Simulation summary

Y2IrAuC in P4/mmm, tetragonal was studied in r2SCAN, where its field gradient Vzz (Y) equals -12.9 ×10²¹ V/m², its field gradient's asymmetry (Y) equals 0.49, its field gradient Vzz (C) equals -3.54 ×10²¹ V/m² and its field gradient's asymmetry (C) equals 0.00.

Zr2Se2S in C2/m, monoclinic was studied in r2SCAN, where its unscreened plasma energy of free electrons equals 3.83 eV, its least unscreened plasma energy over polarisations equals 2.97 eV, its lowest plasmon equals 19.49 eV, its sunlight absorbed by an opaque piece equals 55 %, its daylight through a 10 nm film equals 65 % and its width of hyperbolic range equals 0.00 eV.

Within r2SCAN+U+rVV10, CsCdMnCl6 in C2, monoclinic is found to have a field gradient Vzz (Cs) of -6.78 ×10²¹ V/m², a field gradient's asymmetry (Cs) of 0.09, a quadrupole coupling size (Cs) of 0.563 MHz, a highest NQR line (Cs) of 0.120 MHz, a field gradient Vzz (Cd) of -5.57 ×10²¹ V/m² and a field gradient's asymmetry (Cd) of 0.67.

Within r2SCAN, Ba2Pd3Sn4Bi in P-4m2, tetragonal is found to have a nearest neighbours (Pd–Sn) of 2.66 Å, a nearest neighbours (Sn–Bi) of 2.97 Å and a nearest neighbours (Ba–Sn) of 3.61 Å.

As measured, HfFe6Ge6 (P6/mmm) has an ordered moment of 1.9 μB (for Fe, powder neutron diffraction at low temperature). Within r2SCAN, HfFe6Ge6 in P6/mmm is found to have a largest spin moment within a sphere of 2.52 μB and a best other order less best altermagnet of -291 meV per magnetic atom.

MgNi7P2 in I4/mmm, tetragonal was studied in r2SCAN, where its elastic constant (C11) equals 272 GPa, its elastic constant (C12) equals 141 GPa, its elastic constant (C13) equals 127 GPa, its elastic constant (C33) equals 272 GPa, its elastic constant (C44) equals 84.4 GPa and its elastic constant (C66) equals 92.4 GPa.

ZrTiAs2Te2 in Imm2, orthorhombic was studied in r2SCAN, where its computed band gap equals 0.00 eV.

Within r2SCAN, Y2Ni3P in Fmmm is found to have a reflectance (450 nm) of 57 %, a reflectance (550 nm) of 62 %, a reflectance (633 nm) of 64 % and a reflectance (650 nm) of 64 %.

Within r2SCAN, KAgHfS3 in P21/m, monoclinic is found to have a mean electron mass of 0.88 electron masses.

C16H20Cl2NiO10 in P-1, triclinic was studied in r2SCAN+rVV10 shifted to the HSE06 gap, where its refractive index at 589 nm (at 47° from a) equals 1.50, its refractive index at 589 nm (at 34° from b) equals 1.78 and its refractive index at 589 nm (at 43° from c) equals 1.86.

Within r2SCAN+rVV10, Tl4YCl7 in C2/m is found to have a mean electron mass of 0.83 electron masses.

ordered MoTe0.5Se1.5 in Pm, monoclinic was studied in r2SCAN+rVV10, where its electrons per atom (filled shells, Se 4p) equals 4.2 and its band centre from the Fermi level (filled shells, Se 4p) equals -3.48 eV.